r²SCAN run on Cu2GeS2Te (Imm2, orthorhombic) finished: E_form = -0.3 eV/atom
GGA-PBEsol run on Ga2Pu (P6/mmm, hexagonal) finished: E_form = -0.5 eV/atom [experimental value: formation enthalpy = -189.9 kJ/mol (solution calorimetry)]